Within r2SCAN, a Cd substitutional on Ca ($\mathrm{Cd_{Ca}}$) (11-fold site) in Ca$_3$SiO (Imma, No. 74) (16.7% Cd doping) is found to have a theoretical widest gap near the Fermi level of 0.262 eV and a theoretical gap between filled and empty levels of 0.262 eV. When undoped Ca3SiO (Imma) is measured, the band gap is 0.87 eV (powder, diffuse reflectance).
A Bi substitutional on Ti ($\mathrm{Bi_{Ti}}$) (next to 3 C and 1 N) in Ti$_8$C$_3$N$_2$ (C2/m, No. 12) (1 in every 16 substituted) was studied in r2SCAN, where its substitution energy equals 6.13 eV.
Within r²SCAN+D3(BJ), a sheet of HfZrSnS6 (R3) (3 layers) is found to have an electron affinity of 5.87 eV.
Within r2SCAN, a Ta substitutional on Y ($\mathrm{Ta_{Y}}$) in tetragonal yttrium disilicide (5.56% Ta doping) is found to have a density of states within about 0.4 eV of the Fermi level of 0.423 states/eV per atom.
Within CAM-B3LYP, an Ag substitutional on Ge ($\mathrm{Ag_{Ge}}$) in K$_2$MnGeF$_6$ (R-3, No. 148) (1 in every 4 substituted) (remark: doubtful: the run may have ended in a false, metastable or unconverged electronic or spin state) is found to have a theoretical widest gap near the Fermi level of 4.935 eV.
Ge substituting for Al (site 2 of 2) in La12AgAl3 (P4/mmm) (1 in 6) was studied in HISS, where its density of states within about 0.4 eV of the Fermi level equals 0.966 states/eV per atom.
Within r2SCAN, a (001)-oriented surface of Ni$_2$SeTe$_2$ (P-1, No. 2) (film thickness 5.0 Å) is found to have a surface energy of 0.24 J/m².
Within MACE-MPA-0 (machine-learned potential), CoPt$_2$Cu$_2$ (R-3m, No. 166) (remark: without LO-TO splitting) is found to have a highest zone-center phonon frequency of 236 cm⁻¹.
P substituting for S (site 2 of 2) in KHS (Pmc21) (1 in 8) was studied in LDA (remark: doubtful: differences from other cells or methods may come from unequal k-meshes, smearings or other settings), where its largest spin moment on one atom equals 0.345 μB.
In2PAs (P4/mmm) was studied in PBEsol, where its formation energy equals -0.04 eV per atom.
ordered Cd$_{0.8}$Hg$_{0.2}$Se$_{0.2}$Te$_{0.8}$ (Cm, No. 8) was studied in PBEsol, where its bulk modulus equals 43 GPa.
ordered Hf$_{1.25}$Zr$_{0.25}$Ti$_{0.5}$N (P1, No. 1) was studied in r2SCAN, where its lattice constant a equals 5.247 Å, its lattice constant b equals 6.151 Å and its lattice constant c equals 6.151 Å.
Within HSE06, the (110) surface of AgInHfS3 (Cmcm) (7.0 Å film) is found to have an ionization potential of 5.46 eV.
Within PBEsol, the (0001) surface of Fe3Pt (P63/mmc) (10.6 Å film) is found to have a work function of 5.03 eV.
Within PBEsol, a neutral missing Cu atom ($\mathrm{v_{Cu}}$) in Ru$_2$NiCu (P2/m, No. 10) (32-atom cell, μ$_i$ = μ$_i$(pure element)) is found to have a formation energy of 1.78 eV.
Within LDA, neutral antisite Te on the Ga sublattice ($\mathrm{Te_{Ga}}$) (site 4 of 4) in ordered GaTe$_{0.25}$S$_{0.75}$ (P3m1, No. 156) (periodic cell with 32 atoms) is found to have a net spin moment of the cell of 0.935 μB and a largest spin moment on one atom of 0.121 μB.
Se substituting for Cl (site 2 of 2) in RbCl (R3m) (1 in 14) was studied in TASK, where its net spin moment of the cell equals 0.994 μB.
A Pt substitutional on In ($\mathrm{Pt_{In}}$) in thortveitite-type indium pyrosilicate (1 in every 6 substituted) was studied in SCAN+rVV10, where its net spin moment of the cell equals 1 μB and its largest spin moment on one atom equals 0.669 μB.
A neutral Se vacancy (site 2 of 5) in Hf2SnSSe5 (P3m1) (36-atom cell) was studied in DD-r²SCANH (remark: doubtful: the moment doesn't fit the electron count, so bands are partly filled on this k-mesh), where its theoretical widest gap near the Fermi level equals 0.368 eV, its theoretical gap between filled and empty levels equals 0.000 eV, its net spin moment of the cell equals 1.5 μB and its largest spin moment on one atom equals 0.159 μB.
Y$_2$Cr$_3$FeCo$_2$C$_2$ (Fmmm, No. 69) was studied in PET-OMat-S (machine-learned potential) (remark: not the ground state), where its volume equals 12.8 Å³ per atom.
A neutral missing La atom ($\mathrm{v_{La}}$) (next to 5 Ge and 2 Pd) in La$_3$PdGe$_3$ (Imm2, No. 44) (periodic cell with 35 atoms) was studied in r2SCAN, where its mean outward shift of the defect site's first shell of neighbours equals 0.031 Å and its largest shift of a host atom equals 0.151 Å.
Fe2CuAl3 (P4/mmm) was studied in r2SCAN, where its density of states within about 0.2 eV of the Fermi level equals 0.483 states/eV per atom, its spin polarisation near the Fermi level equals -43.24 % and its largest spin moment on one atom equals 2.050 μB.
Within optB88-vdW, a free-standing 2D crystal of TiSnPt$_2$Se$_8$ (Cm, No. 8) (3L) (remark: doubtful: the reference from which the result counts may be unsound) is found to have an ionization potential of 5.56 eV.
Within HSE06, a (001)-oriented surface of MgPb$_6$S$_7$ (C2/m, No. 12) (film thickness 9.1 Å) is found to have an ionization potential of 4.95 eV.